DFT results

| formula | symmetry | system | theory | remark | result | expt. |
|---|---|---|---|---|---|---|
| rhombohedral ordered Mg0.5Zn0.5O | R-3m, No. 166 | (10-10) slab, thickness t = 5.3 Å | GGA-PBE | - | mean distance to the nearest neighbour 1.930 Å; distance between the film's outermost nuclei 5.817 Å; shortest distance between two atoms 1.772 Å | - |
| orthorhombic ordered Sn0.5Ge0.5Se | Pmc21, No. 26 | two-dimensional structure, 3 monolayers | HSE06@PBE | doubtful | ionization energy 4.09 eV | - |
| tetragonal ordered Zn0.5Cd0.5O | P4/mmm, No. 123 | (110) slab, thickness t = 4.5 Å | r²SCAN | - | mean distance to the nearest neighbour 2.135 Å; distance between the film's outermost nuclei 2.445 Å; shortest distance between two atoms 2.006 Å | - |
| TiV2NbSi4 | Pmm2 | - | GGA-PBEsol | doubtful | lattice constant a 3.067 Å; lattice constant b 7.922 Å; lattice constant c 4.635 Å | - |
| tetragonal TiRuO4 | P-421m, No. 113 | (100) slab, thickness t = 4.6 Å | GGA-PBEsol | - | density of states within about 0.2 eV of the Fermi level 1.077 states/eV per atom | - |
| β-gallium sesquioxide | C2/m, No. 12 | (100) slab, thickness t = 6.1 Å | PBE+D3 | - | electron affinity 5.03 eV | electron affinity 4 eV (single crystal, (100) face, photoemission spectroscopy) |
| cubic scandium(III) nitride | - | (110) slab, thickness t = 6.3 Å | PET-OMat-S (machine-learned potential) | - | surface energy 2.45 J/m2 | - |
| YNbO4 | P21/c | - | MACE-MPA-0 (machine-learned potential) | - | volume 13.6 Å³/atom | YNbO4 (C2/c): volume 12.22 Å³/atom (diffraction) |
| trigonal Sn3SSeTe | P3m1, No. 156 | - | GGA-PBEsol | - | computed band gap 0.00 eV | - |
| rhombohedral ordered Hf0.5Ti0.5C | R-3m, No. 166 | (10-10) slab, thickness t = 5.5 Å | GGA-PBE | - | work function 3.94 eV | - |
| tetragonal ordered Hf0.5Ti0.5O2 | P-421m, No. 113 | (100) slab, thickness t = 7.0 Å | GGA-PBE | doubtful: it includes the strain energy of another functional's geometry | surface energy 0.95 J/m2 | - |
| CsCl-type HfCo | - | (110) slab, thickness t = 8.8 Å | rev-vdW-DF2 | not the ground state; doubtful: it includes the strain energy of another functional's geometry | surface energy 1.88 J/m2 | - |
| W2MoS5Se | Cm | - | HSEsol | - | computed smallest direct gap 2.119 eV | - |
| rutile TiO2 | P42/mnm | (100) surface, 11.6 Å film | LDA | - | computed band gap 1.95 eV | bulk TiO2 (rutile, P42/mnm): band gap 3.0 eV |
| tetragonal TiVO4 | I-4m2, No. 119 | (100) slab, thickness t = 5.6 Å | GGA-PBEsol | - | mean distance to the nearest neighbour 1.837 Å; distance between the film's outermost nuclei 4.565 Å; shortest distance between two atoms 1.738 Å | - |
| NiZnGa2 | P-3m1 | (10-10) surface, 13.3 Å film | GGA-PBEsol | - | work function 4.27 eV | - |
| monoclinic NbWS2Se2 | Cm, No. 8 | - | PBE+D3(BJ) | - | density of states within about 0.2 eV of the Fermi level 0.486 states/eV per atom | - |
| scheelite-type calcium selenate | - | point defect H_O, 1 in every 16 substituted | GGA-PBEsol | - | net spin moment of the cell 1 μB; largest spin moment on one atom 0.368 μB | - |
| monoclinic MgCd2Hg3S6 | Cm, No. 8 | neutral point defect V_Hg (site 1 of 2), periodic cell with 36 atoms | r²SCAN | doubtful: the moment doesn't fit the electron count, so bands are partly filled on this k-mesh | net spin moment of the cell 1.246 μB; largest spin moment on one atom 0.134 μB | - |
| monoclinic ordered Ge0.25Si0.75O2 | C2/m, No. 12 | neutral point defect V_O (site 1 of 3), periodic cell with 36 atoms | GGA-PBEsol | - | mean outward shift of the defect site's first shell of neighbours -0.139 Å; largest shift of a host atom 0.620 Å | - |
| h-gallium monotelluride | - | two-dimensional structure, 2 monolayers | MS2 | - | ionization energy 5.08 eV | GaTe (C2/m): ionisation energy 4.95 eV |
| TiSn3O8 | R-3 | - | r²SCAN | doubtful: it includes the strain energy of another functional's geometry | energy of formation -2.13 eV/atom | - |
| zinc-blende gallium monoarsenide | F-43m, No. 216 | point defect Fe_Ga, 1 in every 16 substituted | SCAN | - | net spin moment of the cell 5 μB; largest spin moment on one atom 3.554 μB | - |
| YIn3N4 | Pm-3m | C substituting for N (next to 4 In and 2 Y), 1 in 16 | GGA-PBE | - | substitution energy 3.06 eV | - |